Q: What does BEEF-vdW give for PdPtMg4Ge2 (space group P-6m2, no. 187)?
A: The volume is 18 A^3/atom.

Task: estimate the MACE-MPA-0 (machine-learned potential) result for Au2Mo (space group C2/c, no. 15).
Answer: volume 17 A^3/atom

Q: What does PBEsol give for CdP2 (space group I4122)?
A: The volume is 22 A^3/atom.
As measured, CdP2 (Pna21) has a volume of 23.07 Å³/atom (diffraction).

Task: estimate the PBEsol result for TaSi2C3 (space group P3m1, no. 156).
Answer: volume 12 A^3/atom

Task: estimate the optPBE-vdW result for Sn3InAu4 (space group Pmm2, no. 25).
Answer: volume 24 A^3/atom

Task: estimate the PBEsol result for Pd4AuSn (space group C2).
Answer: volume 16 A^3/atom

Q: What does rVV10 give for YCl (space group C2/m, no. 12)?
A: The volume is 28 A^3/atom.

Q: What does r²SCAN+rVV10 give for ordered Hg0.8Mg0.2Se0.8Te0.2 (space group Imm2, no. 44)?
A: The volume is 30 A^3/atom.